Calculations on CsCl-type PdMg [No. 221] with DFT-PBE yield a calculated density of 6.700 g cm⁻³, a ⟨d_NN⟩ of 2.761 Å, a lattice constant a of 3.188 Å and an average nearest-neighbor distance at the 8-coordinate Pd site of 2.761 Å. Measurements on it find a = 3.12 Å (B2).
With DFT-PBE, we obtain for Ga5AlN6 [P31m] a minimum optical phonon frequency ω_min at the Γ point (imaginary modes negative) of 144.2 cm-1, an ε_∞ (isotropic average) of 5.700, a n_∞ (orientational average) of 2.388 and a birefringence (n_e − n_o) of 0.038.
Calculations on AlInCu2Te4 [No. 82] (uniaxial [110] strain of +1.2%) with DFT (LDA) yield a harmonic mean of the directional hole effective masses of 0.128 m_0.
Calculations on CuPdCoFe [No. 47] with DFT-PBEsol yield a net spin moment of 1.25 μB/atom.
With MACE-MPA-0 (machine-learned potential), we obtain for Ir3RhO8 [No. 65] (+2% isotropic strain within the (001) plane) an average volume per atom of 11.3 Å3/atom.
Calculations on Zn2Ni11O13 [No. 71] with PBE+U yield a ΔH_f of -1.29 eV/atom.
With rSCAN, we obtain for AlGa3O6 [No. 8] a calculated minimum direct band gap of 3.104 eV. In the lab, Al0.5Ga1.5O3 (alloy, monoclinic beta, C2/m) shows a band gap of 5.15 eV (film, XPS energy loss onset).
With PET-OMat-S (machine-learned potential), we obtain for InCuPI [No. 24] (remark: without LO-TO splitting) a highest phonon wavenumber at q = 0 (without LO–TO splitting) of 348 cm-1.
With DFT-PBEsol, we obtain for MgMnO2 [P4/mmm] (remark: not the ground state) a density of states within about 0.2 eV of the Fermi energy of 0.276 states/eV per atom, an average electron speed at the Fermi level of 3.355 10⁵ m/s, a spin polarisation in the vicinity of the Fermi level of -39.72 % and a largest local magnetic moment (spin contribution) of 2.841 Bohr magnetons.
With DFT-PBEsol, we obtain for Sn3N4 [No. 227] (at p = 20 GPa) an enthalpy difference with respect to the P63/m structure of -506.4 meV/atom.
Calculations on PbLi8O6 [No. 148] (strained +6.75% in shear between [1-100] and [0001]) with DFT-PBEsol yield a minimum optical phonon frequency ω_min at the Γ point (imaginary modes negative) of 164.4 cm-1, an ε_∞ (isotropic average) of 3.704 and a n_∞ (orientational average) of 1.925.
Calculations on CdHgBr2I2 [Pmm2] with DFT (LDA) yield a calculated minimum direct band gap of 1.164 eV.
With PBE+D3(BJ), we obtain for InGaO2 [P-6m2] a ΔH_f of -1.21 eV/atom.
Calculations on a free-standing 2D crystal of Ga4SeS3 (-0.8% in-plane uniaxial strain perpendicular to the shortest lattice vector) with DFT-r2SCAN yield an electron band mass of 0.26 m_0.
Calculations on WMoS2Te2 [P-6m2] with PBE+D3(BJ) yield an average volume per atom of 20.4 Å3/atom.
With rev-vdW-DF2, we obtain for SnGeS2 [Pmc21] a calculated density of 4.671 g cm⁻³, a ⟨d_NN⟩ of 2.500 Å, a lattice constant a of 3.844 Å, a lattice constant b of 4.331 Å, a unit-cell parameter c of 10.91 Å and an average nearest-neighbor distance at the 8-coordinate Sn site of 3.072 Å.
Calculations on Ru2N [R-3m] with DFT-r2SCAN yield a density of states within about 0.2 eV of the Fermi energy of 1.042 states/eV per atom and an average electron speed at the Fermi level of 4.410 10⁵ m/s.
With DFT-PBEsol, we obtain for SnRuPb2O6 [No. 123] a net spin moment of 0.13 μB/atom.
Calculations on S [No. 221] with r²SCAN+rVV10 yield a density of states within about 0.2 eV of the Fermi energy of 0.429 states/eV per atom.
With HSEsol, we obtain for a sheet of GeSnS2Se2 (-1.2% uniaxial strain along a shortest lattice vector) an EA of 5.44 eV.
Calculations on Ga8ZnAg2Gd3 [No. 71] with PBE+U yield a largest local magnetic moment (spin contribution) of 6.970 Bohr magnetons.
Calculations on Ge8S2Se5Te [No. 6] (uniaxial [100] strain of -1%) with rev-vdW-DF2 yield an electron band mass of 0.27 m_0.
With DFT-r2SCAN, we obtain for cubic CaCsBr3 (at p = 6 GPa) a lattice constant a of 5.387 Å, a calculated density of 4.385 g cm⁻³, a ⟨d_NN⟩ of 2.916 Å, a minimum first-shell coordination distance d_min of Br of 2.693 Å, a longest Br bond length in the first coordination shell of 2.693 Å and a volume strain ε_V of -16.15 %. In the lab, CaCsBr3 (Pm-3m) shows a density of 3.72 g/cm³ (Eu2+-doped). In the lab, CaCsBr3 (Pm-3m) at ambient pressure shows a = 5.69 Å.
With BLYP, we obtain for Zr2MgN3Br [No. 123] a ΔH_f of -1.56 eV/atom.
With CHGNet 0.3.0 (machine-learned potential), we obtain for BaSb2O6 [No. 162] a minimum optical phonon frequency ω_min at the Γ point (imaginary modes negative) of 74.64 cm-1.
With DFT-PBEsol, we obtain for NbHfN2 [No. 12] (uniaxial [100] strain of +2.4%, laterally clamped) a density of states within about 0.2 eV of the Fermi energy of 0.348 states/eV per atom.
Calculations on In4BSb5 [No. 160] with PET-OMat-S (machine-learned potential) yield an average volume per atom of 32.8 Å3/atom.
With HSE06@PBE, we obtain for GeSi5N8 [No. 166] (-1.5% isotropic strain within the (0001) plane) a calculated minimum direct band gap of 3.927 eV.
With DFT-PBE, we obtain for Mn3S2Te [P3m1] (on the lattice of Cd3S2Te) a largest local magnetic moment (spin contribution) of 4.411 Bohr magnetons.
Calculations on R8 Si [No. 148] (+1% isotropic strain within the (0001) plane) with SevenNet-0 (machine-learned potential) yield an average volume per atom of 18.8 Å3/atom. Measurements on unstrained Si (Fd-3m) find a volume of 20.02 Å³/atom (300 K, diffraction).
With DFT (LDA), we obtain for FeY2NaO6 [No. 148] (uniaxial [0001] strain of -1.5%) an electron band mass of 1.44 m_0.
With GFN1-xTB (tight binding), we obtain for AlAs (strained +4.5% in shear between [110] and [001]) an energy relative to the unstrained structure of 5.193 meV/atom and a shear component of the stress tensor of 1.708 GPa.